Simulation summary

HSE predicts that CdCN2 in I-42d has a theoretical band gap E_g of 3.81 eV. GW (G0W0@HSE06) predicts that hexagonal BP in P-6m2 (-3% uniaxial deformation along [1-100]) has a theoretical smallest direct gap of 1.353 eV. Experimentally, BP (F-43m) has a smallest direct gap of 4.25 eV (film, photo- and electroreflectance). r²SCAN gives AgSc4Zr in P4/mmm a phonon-limited basal-plane resistivity at 300 K of 77.06 μΩ·cm, a phonon contribution to the c-axis resistivity at 300 K of 160.7 μΩ·cm, an electron-phonon coupling constant λ of 0.700 and a mean free path of electrons at 300 K of 2.038 nm. PBEsol+DMFT predicts that monoclinic FeC2N2S2 in C2/m (+1.5% uniaxial deformation along [100]) (remark: not the ground state) has a theoretical band gap E_g of 2.04 eV. Experimentally, unstrained FeC2N2S2 (C2/m) has a band gap of 3.2 eV (powder, diffuse reflectance). PET-OMat-S (machine-learned potential) gives tetragonal Cu2CdTiS4 in I-42m (-0.5% uniaxial deformation along [100]) an atomic volume of 20.5 Å³ per atom. PET-OMat-S (machine-learned potential) gives cubic TaVMoRh in F-43m a bulk modulus B of 215 GPa. PET-OMAD-S+D3(BJ) (machine-learned potential) predicts that InGa2P2As in P1 has an arithmetic mean of the Voigt and Reuss shear moduli of 35.93 GPa, an isotropic Young's modulus in the Voigt–Reuss–Hill (VRH) scheme of 92.80 GPa, a highest zone-center phonon frequency of the computed cell of 367.8 cm-1, a ΔE_mix vs. C222 Ga3P2As and C222 In3P2As of 11.14 meV atom⁻¹, a VRH Poisson's ratio of 0.291 and a Vickers hardness (empirical model) of 5.425 GPa. MS-PBEl predicts that hexagonal Zr2N2Te in P63/mmc ((0001) in-plane biaxial strain of -1%) has a theoretical band gap E_g of 0.00 eV. HSE predicts that orthorhombic ZnCd4SSe4 in Imm2 has a minimum optical phonon frequency ω_min at the Γ point (imaginary modes negative) of 37.09 cm-1. GGA-PBEsol predicts that tetragonal NbVPt3Zn in I4/mmm has a D(E) averaged from about 0.4 eV below to about 0.4 eV above E_F of 0.590 states/eV per atom, an arithmetic mean of the Voigt and Reuss shear moduli of 113.2 GPa, an isotropic Young's modulus in the Voigt–Reuss–Hill (VRH) scheme of 292.8 GPa, a highest zone-center phonon frequency of the computed cell of 267.0 cm-1, a ΔE_mix vs. P4/mmm V2Pt3Zn and P4/mmm Nb2Pt3Zn of 6.973 meV atom⁻¹ and a VRH Poisson's ratio of 0.293. PET-OMAD-S (machine-learned potential) predicts that Y2CuGa3 in Cm has a ΔE_f of -0.66 eV atom⁻¹. MACE-MPA-0 (machine-learned potential) gives CaAuZn2Pb in I4mm an atomic volume of 23.1 Å³ per atom. PET-OMAD-S (machine-learned potential) gives rhombohedral GaAlSe3 in R3c an elastic stiffness c44 of 21.38 GPa, a VRH Poisson's ratio of 0.328, a polycrystalline P-wave velocity of 4.651 km s⁻¹, a transverse acoustic velocity v_T in polycrystalline form of 2.355 km s⁻¹ and an elastic Debye temperature θ_D of 285.7 K. HISS gives rhombohedral Eu2GaAl in R3m a D(E) averaged from about 0.2 eV below to about 0.2 eV above E_F of 0.359 states/eV per atom, a spin polarization near E_F of -14.80 % and a maximum local spin moment of 7.152 μ_B. LDA gives vacancy-ordered double perovskite Cs2RuBr6 a total magnetic moment per atom of 0.22 μB/atom. HSE predicts that tetragonal AlGe2Sb in I-42d ((001) biaxial strain, ε_∥ = +1.6%, ε_⊥ = 0) has a theoretical smallest direct gap of 0.629 eV, a strain energy of 5.596 meV atom⁻¹ and a half-trace of the in-plane stress tensor (compression negative) of 2.044 GPa.